Task: estimate the PBEsol result for ordered HgS0.25Se0.75 (space group Pm).
Answer: volume 28.1 Å³/atom

Task: estimate the PBE result for HfReS2Se2 (space group P-6m2) (-1.2% biaxial strain in the (0001) plane).
Answer: density of states within about 0.2 eV of the Fermi level 0.463 states/eV per atom

Q: What does PBE0@PBE give for Mg3Zn4O7 (space group Cm) (Cm order with 43% unlike pairs)?
A: The calculated band gap is 4.04 eV.

Q: What does r2SCAN+D3(BJ) give for ordered W0.75Mo0.25S1.5Te0.5 (space group Pm) (+1.5% biaxial strain in the (001) plane)?
A: The longest distance from Mo to its first shell of neighbours is 2.710 Å and the strain normal to the (001) plane is -0.628 %.

Task: estimate the SevenNet-0 (machine-learned potential) result for AlLuO3 (space group P3m1) (remark: without LO-TO splitting).
Answer: highest zone-center phonon 779 cm-1

Measurements on unstrained CsH2PO4 (P21/m) find a volume of 14.67 Å³/atom (diffraction).
Task: estimate the PBE result for paraelectric cesium dihydrogen phosphate (+0.75% biaxial strain in the (001) plane).
Answer: volume 15.5 Å³/atom

Task: estimate the PBEsol result for Ga3PAs2 (space group P3m1).
Answer: elastic constant C33 154.2 GPa, elastic constant C44 41.23 GPa, Poisson's ratio (Hill average) 0.242, Vickers hardness (empirical estimate) 7.024 GPa, longitudinal speed of sound in a polycrystal 5.247 km/s and transverse speed of sound in a polycrystal 3.063 km/s

Q: What does HSEsol give for InAlGa2N3P (space group Pm)?
A: The calculated band gap is 0.57 eV.

Task: estimate the PET-OMat-S (machine-learned potential) result for Si2GeO6 (space group C222).
Answer: volume 14.9 Å³/atom

Task: estimate the GLLB-SC result for Tl3NbSe4 (space group I-43m).
Answer: calculated smallest direct gap 3.365 eV

Q: What does rev-vdW-DF2 give for WAsBr (space group P-6m2) (at 4 GPa)?
A: The volume is 18.7 Å³/atom.

Task: estimate the PBEsol result for YScInN3 (space group P-3m1) (P-3m1 order with 33% unlike pairs).
Answer: hole mass (harmonic mean over directions) 0.437 m_e and energy relative to the P3m1 order 0.134 meV/atom

Q: What does PBE+D3 give for ordered InSe0.5S0.5 (space group P-6m2)?
A: The formation energy is -0.59 eV/atom.

Q: What does LDA give for CuIn2Al3O8 (space group Cm)?
A: The volume is 10.8 Å³/atom.

Task: estimate the PBEsol result for PdAuAg2 (space group Pmm2) (-2% biaxial strain in the (001) plane).
Answer: mean in-plane stress, positive in tension -4.759 GPa

Q: What does PET-OMat-S+D3(BJ) (machine-learned potential) give for HfZr2S6 (space group P-3m1) (-1.5% biaxial strain in the (0001) plane)?
A: The energy relative to the unstrained cell is 6.578 meV/atom and the mean in-plane stress, positive in tension is -3.719 GPa.

Q: What does PBE give for Pb3HfZr2O9 (space group P4/mmm) (at 10 GPa)?
A: The volume is 13.8 Å³/atom.

Q: What does PBE+D3 give for Ag3AuCu2Sn2 (space group Amm2) (at 15 GPa)?
A: The density of states within about 0.2 eV of the Fermi level is 0.249 states/eV per atom.

Task: estimate the PBE result for Fe6GaSn (space group P-6m2) (spins alternating (0001) planes).
Answer: magnetic moment 0.05 μB/atom

Experimentally, BaCu2Se2 (I4/mmm) has a volume of 21.52 Å³/atom (diffraction).
Task: estimate the r2SCAN result for BaCu2Se2 (space group I4/mmm).
Answer: volume 21.7 Å³/atom

Q: What does r2SCAN+rVV10 give for Y2ScInN4 (space group C2/m) (+2% biaxial strain in the (100) plane, other dimensions held)?
A: The calculated smallest direct gap is 1.863 eV.

Task: estimate the PBE result for PtPdNi2Si4 (space group Pm) (-0.75% uniaxial strain along [010]).
Answer: lattice constant a 5.432 Å, lattice constant b 3.437 Å, lattice constant c 5.902 Å, density 8.006 g/cm³, mean distance to the nearest neighbour 2.361 Å and shortest distance from Pd to its first shell of neighbours 2.358 Å

Task: estimate the PBE result for Ba2TiRuO6 (space group P4/mmm).
Answer: formation energy -2.46 eV/atom

Q: What does MS2 give for SnWO5 (space group Cc) (at 6 GPa)?
A: The volume is 11.4 Å³/atom.